DFT results

Sr2TiRuO6 in P4/mbm, -1% biaxial strain in the (001) plane; DFT (PBE); net magnetic moment μ 0.1 Bohr magnetons per atom
NbWV2O8 in Cmm2, +1.2% biaxial strain in the (100) plane; DFT (PBE); net magnetic moment μ 0.2 Bohr magnetons per atom
MnFe2Ni9 in P4/mmm, +3% biaxial strain in the (110) plane, other dimensions held; revPBE; net magnetic moment μ 1.2 Bohr magnetons per atom
CaCd9Co2 in P6/mmm; DFT-LDA; net magnetic moment μ 0.1 Bohr magnetons per atom
MnFe2Pt3Ni6 in Pmm2, +3.6% biaxial strain in the (100) plane; AM05; net magnetic moment μ 1.2 Bohr magnetons per atom
Ni3Pd in P-6m2; PW91; net magnetic moment μ 0.6 Bohr magnetons per atom [experiment: Ni0.75Pd0.25 (alloy, Fm-3m): saturation moment per atom 0.59 μB]
La2MoN2O2 in P-6m2, at 10 GPa; DFT (PBE); net magnetic moment μ 0.1 Bohr magnetons per atom
Cr2VO5 in Cmcm; PBE+U; net magnetic moment μ 0.9 Bohr magnetons per atom
Sr2BiVO6 in I4mm; PBE+U; net magnetic moment μ 0.0 Bohr magnetons per atom
SRO (SrRuO3) in I4/mcm; vdW-DF-C09; net magnetic moment μ 0.3 Bohr magnetons per atom [experiment: SrRuO3 (orthorhombic): saturation moment per atom 0.28 μB (low temperature)]
NiPt in R-3m; DFT (PBE); net magnetic moment μ 0.5 Bohr magnetons per atom [experiment: NiPt (disordered, Fm-3m): saturation moment per atom 0.25 μB (disordered, vibrating sample magnetometer)]
Mn2CoNiGe2 in P-6m2, -1.5% biaxial strain in the (0001) plane, other dimensions held; DFT (PBEsol); net magnetic moment μ 0.9 Bohr magnetons per atom
manganese dioxide (MnO2) in P4_2nm, at 8 GPa; DFT-LDA; net magnetic moment μ 0.0 Bohr magnetons per atom
Mn2Os2O7 in Fd-3m; PBE+U; net magnetic moment μ 0.7 Bohr magnetons per atom
H2PbRu2As2O10 in C2/m; DFT-LDA (remark: not the ground state); net magnetic moment μ 0.1 Bohr magnetons per atom
BaBe2V2O8 in P-3m1; PBE+U; net magnetic moment μ 0.0 Bohr magnetons per atom
MnAl2Te4 in I-42m, +1.8% shear strain between [001] and [100]; DFT (PBEsol); net magnetic moment μ 0.0 Bohr magnetons per atom
TiPbCSn in P3m1; DFT (PBE); net magnetic moment μ 0.3 Bohr magnetons per atom
MnBi in P63/mmc, +2.4% biaxial strain in the (0001) plane; rVV10; net magnetic moment μ 1.7 Bohr magnetons per atom [experiment: unstrained MnBi (NiAs type, P63/mmc): saturation moment per atom 1.9 μB]
Fe2Co2PdNi3 in Pmm2, +4.5% shear strain between [100] and [010]; MS2; net magnetic moment μ 1.4 Bohr magnetons per atom
Fe2PtPd in Pmmm; DFT (PBEsol); net magnetic moment μ 1.7 Bohr magnetons per atom
TiSTe in P-6m2; rVV10; net magnetic moment μ 0.0 Bohr magnetons per atom
FeNi2F9 in P-3m1; PBE+U; net magnetic moment μ 0.0 Bohr magnetons per atom
TaReSe3Te in P3m1; r²SCAN+rVV10; net magnetic moment μ 0.1 Bohr magnetons per atom
Cs2AgCrCl6 in P-3m1, +2% uniaxial strain along [11-20]; HSE06 hybrid DFT; net magnetic moment μ 0.3 Bohr magnetons per atom
Fe3GaO6 in R3, +1% biaxial strain in the (0001) plane; DFT (PBE); net magnetic moment μ 0.5 Bohr magnetons per atom
Mn2NiZnAl4 in Pmmm, -3% biaxial strain in the (001) plane; DFT (PBE); net magnetic moment μ 0.6 Bohr magnetons per atom
MgNd in P4/mmm, +1% biaxial strain in the (001) plane; DFT (PBEsol); net magnetic moment μ 0.0 Bohr magnetons per atom
ScCr5Sn2C2 in I4/mmm; r2SCAN meta-GGA; net magnetic moment μ 1.3 Bohr magnetons per atom
MnPd in Pm-3m; DFT (PBEsol) (remark: not the ground state); net magnetic moment μ 2.2 Bohr magnetons per atom
V2S2SeTe in P3m1, on the lattice of Mo2S2SeTe; r2SCAN meta-GGA; net magnetic moment μ 0.3 Bohr magnetons per atom
ZrV2SSe5 in P3m1; DFT-LDA; net magnetic moment μ 0.2 Bohr magnetons per atom